[an estimate of Ce³⁺'s light (PBEsol ΔSCF and a learned potential's force constants)] YSBr (#59): Ce(III) luminescence Stokes shift (est.) = 0.37 eV, predicted full width at half maximum of each of the two Ce³⁺ emission sub-bands at 300 K = 236 meV
[r2SCAN meta-GGA] beta-MnO2 (P42/mnm): average volume per atom = 9 A^3/atom [experiment: volume = 9.21 Å³/atom (diffraction)]
[HSE06 hybrid DFT] Mg2AlO2(BO3) (#55): calculated band gap = 7.3 eV
[r2SCAN meta-GGA] KCuZnS2 (#119): formation energy per atom = -0.9 eV per atom
[DFT (PBE)] Y2Hf2HO (#115), (102) slab: surface energy per unit area = 1.0 J m⁻²
[r2SCAN meta-GGA] CaPdSb (F-43m), (100) surface: work function φ = 3.8 eV
[r2SCAN+rVV10] GeNbS (#129): average volume per atom = 16 A^3/atom
[r2SCAN meta-GGA] Rb2Pd2Pt (R-3m), (0001) surface: work function φ = 2.1 eV
[r2SCAN+rVV10] B19 TiPt (#51): volumetric mass density = 13.21 g cm⁻³, ΔE vs. competing phases = 6 meV/atom, cohesion energy = 6.51 eV per atom, electronic density of states at the Fermi level N(EF) = 0.85 per eV per atom
[r2SCAN+rVV10] β-Cd(OH)2: volumetric mass density = 5.01 g cm⁻³, ΔE vs. competing phases = -21 meV/atom, cohesion energy = 3.53 eV per atom [experiment: density = 4790 kg/m³, or 4.79 g/cm³ (trigonal, 288 K)]
[r2SCAN meta-GGA] CaZnSi5As (#164): calculated band gap = 0.3 eV
[r2SCAN+rVV10] Tl2HgSnS4 (#121): magnetization M = 0.0 Bohr magnetons per atom
[HSE06 hybrid DFT] Ag3RhCl6 (#14): calculated band gap = 2.5 eV
[r2SCAN meta-GGA] Tl2Pb5Bi2Te10 (R-3m): volumetric mass density = 7.87 g cm⁻³, cohesion energy = 2.76 eV per atom, electronic density of states at the Fermi level N(EF) = 0.471 per eV per atom
[r2SCAN+D4] Si(SO4)2 (#167): average volume per atom = 11 A^3/atom
[r2SCAN meta-GGA] NaCuSe (#129): formation energy per atom = -0.7 eV per atom
[r2SCAN+rVV10] MgInCl3 (#148): magnetization M = 0.0 Bohr magnetons per atom
[r2SCAN+rVV10] Ba3(BO3)P (#194): magnetization M = 0.0 Bohr magnetons per atom
[r2SCAN+rVV10] TaReO6 (#8), (110) slab: surface energy per unit area = 1.1 J m⁻²
[VASP (PBEsol)] BAs-based alloy (BP fraction: 15%, dopant: Be, doping level: 10^18.82/cm³, growth temp.: 900 °C, anion share: 0.33) (remark: in holes, at the solubility limit): log10 of the doping limit per cubic centimeter = 19.80
[PBEsol against the same mixture] CaMg2Al20 (P4/nmm), compare: mixture: ΔE vs. competing-phase mixture (PBEsol) = 23 meV/atom
[r2SCAN meta-GGA] BaNbS3 (#194): average volume per atom = 24 A^3/atom
[DFT (PBEsol)] GaInAs2 on +0%-strained Ga3InAs2Sb2 (anion first): absolute barrier strain = 1.99 %
[r2SCAN meta-GGA] Cs2Pd3Hg5 (#166), (0001) slab: surface energy per unit area = 0.1 J m⁻²
[a hybrid's calculation of manganese's light (HSE06 ΔSCF on r2SCAN+U's structure, scaled to measurement)] Cs3MgCl5 (#140): emission energy Eem of Mn²⁺ = 2.25 eV
[r2SCAN+rVV10] BaThBi4 (Cmcm), (010) surface: surface energy per unit area = 0.8 J m⁻²
[our DFT code (LDA)] VN/2.8 nm HfO2/0.4 nm SiO2 gate stack: threshold gate voltage = -0.483 V, log₁₀ Jg = -2.77 A/cm², EWF = 3.72 eV, work per unit area to separate the interface into two free surfaces = 3.28 J m⁻²
[r2SCAN meta-GGA] TiOs2Be2 (I4/mmm): magnetization M = 0.0 Bohr magnetons per atom
[r2SCAN meta-GGA] SrRuIr2B2 (#65), (010) slab: work function φ = 2.6 eV
[VASP (PBEsol with hybrid band edges)] ZnO, doped with 10^15 cm⁻³ Ag, grown at 800 °C with anion share 1 and 10^−1 bar of hydrogen, annealed at 750 °C (remark: hydrogen from H2 or its compound with the anion, whichever gives it the lower chemical potential): Fermi energy εF at a temperature of 300 K = 1.70 eV, acceptor transition level relative to the VBM = 1.80 eV, log10 of the compensating charge density in cm⁻³ = 12.82, log₁₀(solubility/cm⁻³) = 16.75, supersaturation Δμ = -0.378 eV
[r2SCAN+rVV10] HfAsSe (#129), (001) slab: surface energy per unit area = 0.5 J m⁻²
[r2SCAN+rVV10] K3Ag3As2 (R-3m): formation energy per atom = -0.4 eV per atom